{"compound": "monoclinic Rb2K4Mg3Si3Te6Se6", "space_group": "C2", "method": "r²SCAN+rVV10", "atomic volume [Å³ per atom]": 34}
{"compound": "orthorhombic magnesium zinc beryllium fluoride MgZnBeF6", "space_group": "Pna2_1", "method": "HSE06", "atomic volume [Å³ per atom]": 11}
{"compound": "monoclinic indium aluminum chloride InAlCl4", "space_group": "P2_1/c", "method": "r2SCAN", "atomic volume [Å³ per atom]": 30, "expt.": "InAlCl4 (Pnma): volume = 29.78 Å³/atom (298 K, diffraction)"}
{"compound": "Pd4Pt11Hg2Bi12Te2", "space_group": "R-3m", "method": "r²SCAN+rVV10", "atomic volume [Å³ per atom]": 22}
{"compound": "monoclinic Cu2BeSiSe2S2", "space_group": "Pc", "method": "HSE06", "atomic volume [Å³ per atom]": 18}
{"compound": "rhombohedral SnSeS", "space_group": "R3m", "method": "vdW-DF-cx", "atomic volume [Å³ per atom]": 25}
{"compound": "Pt15MoS16", "space_group": "C2/m", "method": "r2SCAN", "atomic volume [Å³ per atom]": 17}
{"compound": "Ca2Ir2In", "space_group": "C2/c", "method": "r2SCAN", "atomic volume [Å³ per atom]": 22}